Calculated properties

crystal, symmetry, case, theory, remark, result, expt.
ZrO2, Pbca, -, r2SCAN, -, mean atomic volume 13.4 Å³/atom, ZrO2 (P21/c): volume 11.72 Å³/atom (diffraction)
lanthanum gadolinium copper oxide LaGdCu2O4, C2/m, -, SevenNet-0 (machine-learned potential), -, E_form -2.37 eV per atom, -
intermetallic CaCu5, P6/mmm, -, LAK, doubtful: it includes the strain energy of another functional's geometry, E_form -0.08 eV per atom, -
Bi2TaOsO8, I-4, -, SevenNet-0 (machine-learned potential), -, lowest q = 0 optical phonon frequency ν_opt (minus sign if imaginary) -99.24 cm-1, -
barium titanium lead oxide Ba2TiPbO6, Amm2, -, PBEsol, -, mean atomic volume 14.4 Å³/atom, -
α-GaAsO4, P3121, +2% biaxial strain in the (0001) plane, HSE06@PBE, -, calculated E_g^dir 4.946 eV, -
bcc vanadium, -, -, PBEsol, -, mean atomic volume 13.1 Å³/atom, volume 13.72 Å³/atom (diffraction)
KTlI2, P4/mmm, -, PBE, -, lattice parameter a 4.319 Å; cell parameter along the c axis 8.608 Å; crystal density 5.143 g/cm³; mean nearest-neighbor separation 3.734 Å, -
cadmium indium selenide, I-42m, -, PBEsol, -, lattice parameter a 5.772 Å; cell parameter along the c axis 11.77 Å; crystal density 5.573 g/cm³; mean nearest-neighbor separation 2.614 Å; minimum first-shell distance around In 2.608 Å; longest center-to-vertex distance in the In coordination polyhedron 2.608 Å, "CdIn2Se4 (P-42m): density 5.54 g/cm³ (direct experimental density, not x-ray)"
gallium aluminum arsenide GaAl2As3, Imm2, -, PBEsol, -, modulus of rigidity (Hill average) 40.46 GPa; E_Hill 102.1 GPa, -
TaV2MoCN3, P3m1, +2.4% biaxial strain in the (0001) plane, PBE, -, mean atomic volume 10.1 Å³/atom, -
AuInAs2, P4/mmm, -, PBEsol, -, mean atomic volume 20.3 Å³/atom, -
CaZrBi2, R-3m, -, LDA, -, mean atomic volume 27.9 Å³/atom, -
gold indium antimonide AuIn2Sb2, P-3m1, -, SevenNet-l3i5 (machine-learned potential), without LO-TO splitting, highest phonon wavenumber at q = 0 (without LO–TO splitting) 135 cm-1, -
willemite-II silicon nitride, -, -, HSEsol, -, calculated band gap 5.33 eV, Si3N4 (amorphous): band gap 5.0 eV (298 K)
lithium sodium sulfate, P63, -, PBE, -, crystal density 2.225 g/cm³; mean nearest-neighbor separation 1.685 Å; lattice parameter a 5.064 Å; cell parameter along the c axis 8.469 Å; mean distance d_avg of the 9 nearest atoms from the Na site 2.849 Å, "NaLiSO4 (hexagonal, P31c): density 2.54 g/cm³"